First-principles data

Formula; Space group; System; Functional; Result; expt.
orthorhombic YZr3Si4; Pmma; -; r²SCAN; total magnetic moment per atom 0.00 Bohr magnetons per atom; -
tetragonal Hf2Co3NiSi4; P-4m2; NSP calculation; r²SCAN; "shear elastic modulus 108 GPa; Young modulus 275 GPa"; -
tetragonal Nb2Ir2GaSb; I-42d; -; r²SCAN; total magnetic moment per atom 0.00 Bohr magnetons per atom; -
KRh2GeP; Pnma; -; HSE06; calculated bandgap energy 0.00 eV; -
cubic Sr4GeSb4; P-43n; -; r²SCAN; total magnetic moment per atom 0.00 Bohr magnetons per atom; -
orthorhombic U2BeSi; Pmn21; -; r²SCAN; average volume per atom 17.9 Å^3/atom; -
tetragonal LiScSe2; I-42d; -; r²SCAN; "ρ_calc 3.29 g/cm^3; energy relative to competing phases 192 meV atom⁻¹; cohesion energy 4.30 eV/atom"; -
orthorhombic CrMn2C2; Pnma; -; PBE; enthalpy of formation -0.05 eV/atom; -
rhombohedral SrTi(BO3)2; R-3c; -; r²SCAN; "shear elastic modulus 46 GPa; Young modulus 123 GPa"; -
LaB3O6; C2/c; -; r2SCAN+rVV10; total magnetic moment per atom 0.00 Bohr magnetons per atom; -
Li3Sc(BO3)2; P21/c; -; r²SCAN; enthalpy of formation -2.79 eV/atom; -
monoclinic LaBe2H7; P21/m; -; r²SCAN; average volume per atom 8.7 Å^3/atom; -
tetragonal Zr3O4Te2; P4/nmm; -; r2SCAN+rVV10; average volume per atom 16.9 Å^3/atom; -
monoclinic Ca2Al2Se5; P21; -; HSE06; calculated minimum vertical gap between the valence and conduction bands 3.39 eV; -
monoclinic SrCa2Br6; C2/m; -; PBE; "ρ_calc 3.05 g/cm^3; energy relative to competing phases 7 meV atom⁻¹; cohesion energy 3.61 eV/atom"; -
orthorhombic CoMoCl5; Cmcm; -; r2SCAN+U; "ρ_calc 2.93 g/cm^3; energy relative to competing phases 37 meV atom⁻¹"; -
tetragonal LaOCl; P4/nmm; -; vdW-DF3-opt2; enthalpy of formation -3.42 eV/atom; formation enthalpy = -1028 kJ/mol (powder, 298 K, oxide melt drop solution calorimetry)
LiBe6H13; C2/c; -; r²SCAN; average volume per atom 8.1 Å^3/atom; -
tetragonal TiMnAu; P4/nmm; -; r²SCAN; total magnetic moment per atom 0.00 Bohr magnetons per atom; -
tetragonal PbSnF4; -; -; optB86b-vdW; enthalpy of formation -2.41 eV/atom; -
Na5Fe4O8; P-4; -; r²SCAN; "maximum local moment m_max 3.59 μ_B; J_s 0.05 T; magnitude of the spin polarisation P at the Fermi energy 100 %; magnetic energy difference ΔE = E_other − E_FM (lowest-energy other order) -232 meV per magnetic atom"; -
triclinic FePO4; P1; -; r2SCAN+U; magnetic energy difference ΔE = E_other − E_FM (lowest-energy other order) -17 meV per magnetic atom; -
rhombohedral Ba2AsI; R-3m; -; HSE06; enthalpy of formation -1.68 eV/atom; -
orthorhombic K2CrCl4; Cmce; -; r²SCAN; "ρ_calc 2.36 g/cm^3; energy relative to competing phases -7 meV atom⁻¹; cohesion energy 3.39 eV/atom"; -